At the SevenNet-l3i5 (machine-learned potential) level, orthorhombic Al1 Cs2 F2 H3 (#38) shows a formation energy of -1.41 eV/atom. At the GGA-PBEsol level, a neutral vacant oxygen site (next to 2 Co) in tetragonal Ba2 Co2 La1 O8 Ta1 (#123) (28 atoms per supercell, pure elements as reference) shows a formation energy of 3.97 eV. According to GGA-PBEsol, monoclinic Br5 Li2 Mn1 (#8) has a largest spin moment on one atom of 3.605 μB. At the GGA-PBEsol level, a hafnium-on-niobium substitution in trigonal Al2 C2 Nb1 Ti3 (#156) (1/4 substitution) shows a substitution energy of 0.09 eV. According to LDA, a tungsten-on-calcium substitution in triclinic CaGe2O5 (1/4 substitution) (remark: doubtful: it includes the strain energy of another functional's geometry) has a substitution energy of 8.75 eV. According to SG4, tetragonal Cs3 O4 Tc1 (#121) has a volume of 23.8 Å³/atom. At the GGA-PBEsol level, the (001) surface of rock-salt AgBr (Fm-3m) (14.2 Å film) shows an electron affinity of 4.60 eV. Experiment gives AgBr (Fm-3m) an electron affinity of 3.5 eV (approximate value). According to r²SCAN, the (010) surface of monoclinic Co1 Cu4 Ni1 (#8) (6.1-Å-thick slab) has a net magnetic moment of 0.41 μB/atom. At the AM05 level, a bismuth-on-tungsten substitution (site 1 of 2) in trigonal Mo1 P4 Ta1 W2 (#156) (1/8 substitution) shows a density of states within about 0.4 eV of the Fermi level of 0.403 states/eV per atom. At the EV93 level, a sheet of ScSbS3 (P21/m) (2 layers) shows a hole mass (harmonic mean over directions) of 0.714 m_e. At the GGA-PBEsol level, the (100) surface of orthorhombic Hg1 Mg1 S2 (#33) (10.6-Å-thick slab) shows a calculated smallest direct gap of 1.661 eV. At the HSE06 level, the (11-20) surface of trigonal Ca1 Te3 Y2 (#164) (4.4-Å-thick slab) shows an electron affinity of 2.77 eV. According to GGA-PBEsol, Zr substituting for Ti (next to 8 Ti) in Ti5Nb2Au (I4/mmm) (1 in 20) has a density of states within about 0.4 eV of the Fermi level of 1.472 states/eV per atom. At the HSE06+D3(BJ) level, trigonal Hf3 S2 Se1 Te3 (#157) shows a calculated widest gap near the Fermi level of 0.319 eV and a calculated gap between filled and empty levels of 0.319 eV. At the EAM (force field) level, the (100) surface of TiAl6 (C2/m) (9.5 Å film) shows a surface energy of 0.88 J/m2. According to PET-OMat-S (machine-learned potential), an arsenic-on-phosphorus substitution in cubic K2 P1 Rb1 (#225) (1/8 substitution) has a substitution energy of -0.44 eV. At the rVV10 level, a neutral iodine-on-ruthenium antisite in trigonal I3 Ru1 (#162) (24-atom supercell) shows a density of states within about 0.4 eV of the Fermi level of 0.941 states/eV per atom, a spin polarisation near the Fermi level of -21.01 %, a net spin moment of the cell of 3.133 μB and a largest spin moment on one atom of 0.508 μB. At the GGA-PBEsol level, the (010) surface of monoclinic I1 K1 O3 (#11) (12.7-Å-thick slab) shows an ionization energy of 6.18 eV. At the GGA-PBEsol level, orthorhombic Ba1 La3 Te4 (#65) shows a volume of 34.3 Å³/atom. At the HSE06 level, a (100) slab of Au3 Pd8 (approximately 8 Å thick, {510} in cubic notation, with silver replacing the outermost palladium) shows a density of states within about 0.2 eV of the Fermi level of 0.511 states/eV per atom. According to HSE06, BaSi2 (P4332) has a calculated band gap of 0.38 eV. Measurements on BaSi2 (Pnma) find a band gap of 1.24 eV (diffuse reflectance). According to LDA, a zinc-on-aluminum substitution (site 1 of 4) in trigonal Al2 As1 Ga1 Sb2 (#156) (1/16 substitution) (remark: doubtful: it includes the strain energy of another functional's geometry) has a substitution energy of 0.83 eV. According to LDA, a manganese-on-copper substitution in stannite Cu2CdSnSe4 (doped with 10% manganese) (remark: doubtful: the moment doesn't fit the electron count, so bands are partly filled on this k-mesh) has a calculated gap between filled and empty levels of 0.000 eV. According to GGA-PBEsol, an aluminum-on-nickel substitution (site 2 of 4) in monoclinic Ni7 Zn3 (#12) (doped with 7.14% aluminum) has a lattice constant a of 12.79 Å, a lattice constant b of 3.549 Å, a lattice constant c of 5.044 Å, a mean distance from the doped site to its 12 nearest neighbours of 2.528 Å and a change in volume per atom of 1.510 %.